Calculations on Cu2As2O7 [C2, No. 5] (-1% (100) biaxial strain) with PBE (remark: not the ground state) yield a density of states within about 0.4 eV of the Fermi level of 0.158 states/eV per atom, a spin polarisation near the Fermi level of -1.26 %, a largest spin moment on one atom of 0.590 μB, an energy relative to the unstrained cell of 1.033 meV/atom and a mean in-plane stress, positive in tension of -1.270 GPa.
With r2SCAN, we obtain for BiZrBaNaO6 [P4/nmm, No. 129] a lattice constant a of 5.887 Å, a lattice constant c of 8.364 Å, a density of 6.376 g/cm³, a mean distance to the nearest neighbour of 2.238 Å, a shortest distance from O to its first shell of neighbours of 2.011 Å and a longest distance from O to its first shell of neighbours of 2.169 Å.
In experiments on SrZrO3 (perovskite, Pnma), the Young's modulus is 169.5 GPa (ceramic, pressureless sintered, nanoindentation). With PBEsol, we obtain for cubic SrZrO3 [Pm-3m] a shear modulus (Hill average) of 94.64 GPa, a Young's modulus (Hill average) of 238.3 GPa, an elastic constant C11 of 343.5 GPa, an elastic constant C12 of 75.26 GPa and an elastic constant C44 of 74.70 GPa.
With r2SCAN+rVV10, we obtain for WSSe [R3m, No. 160] (remark: doubtful: it includes the strain energy of another functional's geometry) an energy of formation of -0.78 eV/atom.
Calculations on ordered In0.75Al0.25As [R3m, No. 160] with r2SCAN+D3(BJ) yield a volume of 26.6 Å³/atom.
With PBEsol, we obtain for the zirconium vanadium germanide ZrVGe4 [F222, No. 22] a volume of 16.0 Å³/atom.
Calculations on PbCdSSe [R3m] with rev-vdW-DF2 yield a hole mass (harmonic mean over directions) of 0.500 m_e.
With PBE+D3(BJ), we obtain for Sn3S5Se [Cm] (remark: doubtful) a hole mass (harmonic mean over directions) of 0.812 m_e.
Experiment gives Pb (phase not stated) a band gap of 0 eV (a metal, no gap). With r2SCAN, we obtain for body-centered cubic Pb a computed band gap of 0.00 eV.
Calculations on Cu2In3 intermetallic [C2/m, No. 12] (P = 2.5 GPa) with PET-MAD-S 1.6 (machine-learned potential) yield a volume of 18.5 Å³/atom.
Calculations on elpasolite Cs2LiYCl6 [Fm-3m] (at 1.5 GPa) with LDA (remark: without LO-TO splitting) yield a top optical phonon of 313 cm-1.
With PBEsol, we obtain for the ruthenium germanide RuGe [Pm-3m, No. 221] (ε_[001] = +1.2%, uniaxial) a density of 10.63 g/cm³, a mean distance to the nearest neighbour of 2.603 Å, a shortest distance from Ge to its first shell of neighbours of 2.603 Å, a longest distance from Ge to its first shell of neighbours of 2.603 Å and a mean transverse strain of -0.288 %.
When unstrained Hg3K2Ge2S8 (C2) is measured, the volume is 25.76 Å³/atom (293 K, diffraction). Calculations on β-Hg3K2Ge2S8 (ε_[100] = -1.5%, uniaxial) with PBEsol yield a volume of 25.8 Å³/atom.
Calculations on CaBaAsI [Pmm2, No. 25] (with the lattice vectors of BaCaPI) with PBE yield a computed smallest direct gap of 1.042 eV.
With r2SCAN, we obtain for MoZr2TiSi8 [Amm2] a longest distance from Si to its first shell of neighbours of 3.123 Å.
Calculations on zinc-blende SiGe [F-43m] (+2.4% biaxial strain in the (110) plane) with PET-MAD-S 1.6 (machine-learned potential) yield a lowest optical phonon at the zone centre (negative if imaginary) of 388.6 cm⁻¹.
With LDA, we obtain for the indium aluminum oxide InAlO3 [C2/m, No. 12] (remark: doubtful) a hole mass (harmonic mean over directions) of 0.881 m_e.
Experiment gives unstrained SiC (6H, P63mc) an electron mass of 0.61 m_e. With r2SCAN+D3(BJ), we obtain for 6H-SiC [P63mc, No. 186] (+3% [0001] uniaxial strain, lateral dimensions fixed) (remark: doubtful: the k-points may have missed a band edge, or a crossing of bands) a mean electron mass of 0.64 m_e.
With r2SCAN, we obtain for Re2O4Cl5 [P1] (+1.5% biaxial strain in the (001) plane) a computed band gap of 1.15 eV.
Experiment gives ZnTe (F-43m) a volume of 28.22 Å³/atom (diffraction). Calculations on cubic ZnTe with PET-OMat-S (machine-learned potential) yield a volume of 29.5 Å³/atom.
With PBEsol, we obtain for Ag2ZnC4N4S4 [C2/c] (-0.75% uniaxial strain along [100]) a lattice constant a of 19.32 Å, a lattice constant b of 7.818 Å, a lattice constant c of 7.995 Å, a density of 2.835 g/cm³, a mean distance to the nearest neighbour of 1.526 Å and a shortest distance from C to its first shell of neighbours of 1.175 Å.
Calculations on CrMo3O12 [Pm] with LDA+U yield a computed smallest direct gap of 1.534 eV.
With PBE, we obtain for NbBi intermetallic [I41md, No. 109] (+1.6% (001) biaxial strain) an energy relative to the unstrained cell of 6.738 meV/atom and a mean in-plane stress, positive in tension of 2.981 GPa.
With optB88-vdW, we obtain for In4P3Cl3 [P-1, No. 2] (-2% (001) biaxial strain) a density of states within about 0.2 eV of the Fermi level of 0.349 states/eV per atom, an energy relative to the unstrained cell of 4.182 meV/atom and a mean in-plane stress, positive in tension of -1.231 GPa.